First-principles data

cinnabar cadmium telluride (P3121, #152); MACE-MPA-0 (machine-learned potential); mean atomic volume 32.2 A^3/atom [measured: CdTe (F-43m): volume 34.01 Å³/atom (diffraction)]
AsSbS3, sheet; HSE06; calculated direct band gap 1.503 eV
La2ScAlO6 (R-3, #148); SevenNet-0+D3(BJ) (machine-learned potential); enthalpy of formation -3.55 eV atom⁻¹
TiTaSiGe (Pmmm, #47); PET-OMAD-S (machine-learned potential); lowest zone-center optical phonon frequency (negative if imaginary) -56.02 cm^-1
ScAsO4 (scandium arsenate) (I-4, #82); SevenNet-l3i5 (machine-learned potential); bulk modulus K 20 GPa
HfNbO4 (Pmmn, #59), at 8 GPa; GGA-PBEsol; cell parameter a 3.502 Å; b 3.510 Å; c-axis lattice parameter 9.929 Å; calculated density 9.126 g/cm^3; nearest-neighbor distance averaged over all atoms 2.047 Å; average of the 8 shortest interatomic distances from the Nb site 2.142 Å
Ti2VTa2C5 (R-3m, #166), (0001) in-plane biaxial strain of -0.75%; r²SCAN (remark: doubtful: the k-mesh, or the interpolation on it, may be too coarse); DOS within ~0.2 eV of EF 0.311 states/eV per atom
GeBiSbTe4 (I-4m2, #119); MACE-MPA-0 (machine-learned potential) (remark: without LO-TO splitting); ω_max(Γ) 113 cm^-1
Hf2VSnSe8 (P-3m1, #164), shear strain of +4.5% between the [11-20] and [1-100] directions; PBE+D3(BJ); nearest-neighbor distance averaged over all atoms 2.620 Å; minimum first-shell coordination distance d_min of Hf 2.644 Å; longest Hf bond length in the first coordination shell 2.679 Å
CoNi2Sn6 (I4/mmm, #139); GGA-PBE; mean atomic volume 20.5 A^3/atom
Mn5Ge3 (P63/mcm, #193); GGA-PBEsol; magnetic moment 1.66 Bohr magnetons per atom [measured: net moment 1.62 μB/atom (on a bulk sample)]
Mo (Im-3m); WC; DOS within ~0.2 eV of EF 0.623 states/eV per atom; average band velocity magnitude at EF 7.966 10⁵ m/s
MoVS4 (P-6m2, #187), (0001) in-plane biaxial strain of +0.5%; GGA-PBEsol; magnetic moment 0.10 Bohr magnetons per atom
SnSi5C6 (P3m1, #156), -3% uniaxial deformation along [0001]; GGA-PBEsol; strain averaged over the two transverse directions 0.404 %
BaS (barium sulphide) (P63/mmc, #194), +1.6% uniaxial deformation along [1-100]; GW (G0W0@PBEsol); calculated direct band gap 3.702 eV [measured: unstrained BaS (NaCl type, Fm-3m): smallest direct gap 3.94 eV (single crystal, 2 K, direct gap at X point)]
Li2PbIn (P4/mmm, #123); GGA-PBE; Voigt–Reuss–Hill shear modulus 14.93 GPa; E_VRH 38.49 GPa; elastic constant C11 52.39 GPa; elastic constant C12 11.17 GPa; elastic constant C13 23.42 GPa; elastic constant C33 55.76 GPa